r²SCAN gives monoclinic NbS$_{2}$Cl$_{2}$ (C2/m) a formation energy of -1.24 eV/atom.
vdW-DF-cx predicts that M'-yttrium orthotantalate (P2/c) has a formation energy of -3.40 eV/atom. Measurements on it find a formation enthalpy of -2067 kJ/mol (M' monoclinic, powder, 298 K, oxide melt solution calorimetry with literature oxide enthalpies).
r²SCAN+rVV10 predicts that cubic Laves phase GdAl$_{2}$ has a magnetic moment of 2.53 μB/atom. When it is measured, the saturation moment per atom is 2.277 μB (pendulum magnetometer).
GGA-PBE gives 1T-chromium ditelluride (P-3m1) a spin moment of Cr of 2.70 μB.
GGA-PBEsol predicts that orthorhombic gadolinium scandium oxide has a spin moment of Gd of 6.77 μB.
G₀W₀@HSE06 gives monoclinic CsSbSe$_{2}$ (P2$_{1}$/c) (after r2SCAN+rVV10 structural relaxation) a theoretical band gap of 2.52 eV.
PBE+D3 gives Gd2CuO4 (I4/mmm) a spin moment of Gd of 6.78 μB and a spin moment of Cu of 0.00 μB.
r²SCAN gives defect pyrochlore silver metaantimonate a formation energy of -1.15 eV/atom.
LDA gives 1T-zirconium(IV) selenide a formation energy of -1.35 eV/atom.
r²SCANh gives sanbornite (barium disilicate) a formation energy of -3.20 eV/atom. In experiments on it, the formation enthalpy is -2553 kJ/mol (298 K, calorimetry).
RPA predicts that alpha-antimony dioxide (single point on the r2SCAN geometry) has a formation energy of -1.51 eV/atom. In experiments on it, the formation enthalpy is -907.5 kJ/mol for Sb2O4 (cervantite, 298.15 K).
PBE0 gives alpha-BaZn2As2 (Pnma) a lattice constant a of 10.068 Å, a lattice constant b of 4.258 Å and a lattice constant c of 10.897 Å. In the lab, it shows a = 10.01, b = 4.246, c = 10.91 Å (diffraction, on the paper's own axes).
AM05 predicts that monoclinic Cu2GeS3 (Cc) has an isotropic shear modulus of 36.7 GPa, an isotropic Young's modulus of 95.9 GPa, an isotropic Poisson's ratio of 0.305, an elastic constant C11 of 145 GPa, an elastic constant C12 of 56.8 GPa and an elastic constant C13 of 47.7 GPa.
r²SCAN+D4 predicts that hexagonal EuIn$_{2}$As$_{2}$ (P6$_{3}$/mmc) has a lattice constant a of 4.222 Å and a lattice constant c of 17.812 Å. When it is measured, a = 4.207, c = 17.889 Å (single crystal, single-crystal X-ray diffraction).
HSE06 predicts that chalcopyrite lithium gallium ditelluride has a lattice constant a of 6.377 Å and a lattice constant c of 11.821 Å. When it is measured, a = 6.338, c = 11.701 Å (chalcopyrite, 300 K, powder XRD).
RPBE gives cubic CaTiO3 (Pm-3m) a volume of 12.0 Å³/atom. Experimentally, CaTiO3 (Pnma) has a volume of 11.18 Å³/atom (298 K, diffraction).
vdW-DF2 predicts that B2 cobalt monoaluminide (Pm-3m) has an isotropic shear modulus of 101 GPa, an isotropic Young's modulus of 251 GPa, an isotropic Poisson's ratio of 0.241, an elastic constant C11 of 267 GPa, an elastic constant C12 of 109 GPa and an elastic constant C13 of 109 GPa. In the lab, CoAl (Pm-3m) shows a Young's modulus of 300 GPa (B2, 250 K).
revPBE predicts that cubic cobalt diselenide has a volume of 17.1 Å³/atom. In the lab, it shows a volume of 16.76 Å³/atom (diffraction).
HSE06+D3 gives cadmium(II) telluride an isotropic shear modulus of 14.2 GPa, an isotropic Young's modulus of 38.7 GPa, an isotropic Poisson's ratio of 0.360, an elastic constant C11 of 56.9 GPa, an elastic constant C12 of 40.6 GPa and an elastic constant C13 of 40.6 GPa. When CdTe (F-43m) is measured, the shear modulus is 14.2 GPa, the Young's modulus is 35.9 GPa (ceramic, 298 K, hot pressed), the Poisson's ratio is 0.4, the C11 is 53.5 GPa (cubic) and the C12 is 36.5 GPa (zinc blende).
G₀W₀@r²SCAN, plus r²SCAN's shift by spin-orbit coupling predicts that cubic thallium vanadium sulfide (I-43m) (after r2SCAN+rVV10 structural relaxation) has a theoretical least direct gap of 2.88 eV. As measured, it has an optical gap of 1.8 eV (optical transmittance edge).
optB86b-vdW gives TaFe2 (P63/mmc) a volume of 12.5 Å³/atom.
GGA-PBE gives GaF3 (R-3c) a formation energy of -2.58 eV/atom. When it is measured, the formation enthalpy is -1163.2 kJ/mol (298 K).
rev-vdW-DF2 gives orthorhombic Ag$_{8}$SnSe$_{6}$ (Pmn2$_{1}$) (remark: it relaxed far from the starting structure) a formation energy of -0.11 eV/atom. As measured, it has a formation enthalpy of -320 kJ/mol, or -0.221 eV per atom (from the EMF of concentration cells).
HSEsol predicts that aragonite (calcium carbonate) has a volume of 11.0 Å³/atom. In the lab, CaCO3 (Pnma) shows a volume of 12.53 Å³/atom (diffraction).